Q: What does rev-vdW-DF2 give for Sc2InAl2N5 [C2/m]?
A: The volume is 10.6 Å³/atom.

Task: estimate the DFT (PBE) result for YbMg2SbBi [P3m1] (-1.5% uniaxial strain along [0001]).
Answer: volume 29.1 Å³/atom

Task: estimate the DFT (PBE) result for ZnHgTe₂ [R3m, no. 160] (-1.2% biaxial strain in the (0001) plane).
Answer: volume 33.0 Å³/atom

Q: What does r2SCAN meta-GGA give for Mg₄Si₃GeN₈ [P1, no. 1]?
A: The volume is 10.9 Å³/atom.

Task: estimate the DFT (PBEsol) result for Zn₃Hg₂CdO₆ [Cm, no. 8] (-1.5% biaxial strain in the (100) plane).
Answer: volume 13.9 Å³/atom

In experiments on BaTiO3 (R3m), the volume is 12.83 Å³/atom (diffraction).
Task: estimate the PET-OMat-S (machine-learned potential) result for rhombohedral barium metatitanate.
Answer: volume 13.6 Å³/atom

Task: estimate the DFT-LDA result for RbPbF₃ (rubidium lead trifluoride) [Pm3̄m, no. 221] (at 2 GPa).
Answer: volume 19.9 Å³/atom

Q: What does r2SCAN meta-GGA give for WMo [Cmme] (at 12 GPa)?
A: The volume is 15.2 Å³/atom.

Q: What does PBE+D3(BJ) give for Zn3S2Se [C222]?
A: The volume is 18.4 Å³/atom.

Q: What does PBE+D3(BJ) give for VMoS₃Se [P3m1, no. 156]?
A: The volume is 17.6 Å³/atom.

Q: What does DFT-LDA give for InTlCs₂F₆ [Fm3̄m, no. 225]?
A: The volume is 19.6 Å³/atom.

Task: estimate the SevenNet-0 (machine-learned potential) result for AlSc₂N₃ [P3̄m1, no. 164].
Answer: volume 10.5 Å³/atom